Computed values

When ErCr4Al8 (space group I4/mmm) is calculated with r2SCAN meta-GGA (remark: 4f levels left out), the theoretical band gap is 0.0 eV.
We ran r2SCAN meta-GGA on β1-Cu₃Al and found that its theoretical band gap is 0.0 eV.
When LaBi₃S₆ (space group P2₁/m) is calculated with HSE06 hybrid DFT, the theoretical band gap is 2.0 eV.
When Gd₂NiO₄ (space group I4/mmm) is calculated with r²SCAN+U, the theoretical band gap is 1.8 eV.
When CsLiMgS₂ (space group I4̄m2) is calculated with HSE06 hybrid DFT, the theoretical band gap is 4.3 eV.
When Zr₂ON₂ (space group C2/m) is calculated with HSE06 hybrid DFT, the theoretical band gap is 2.9 eV.
When SrCa₂(PO₄)₂ (space group R3̄m) is calculated with HSE06 hybrid DFT, the theoretical band gap is 7.5 eV.
When Ba₃Y₄O₉ (space group R32) is calculated with HSE06 hybrid DFT, the theoretical band gap is 4.8 eV. Experiment gives Ba3Y4O9 (R3) a band gap of 5.59 eV (powder, diffuse reflectance).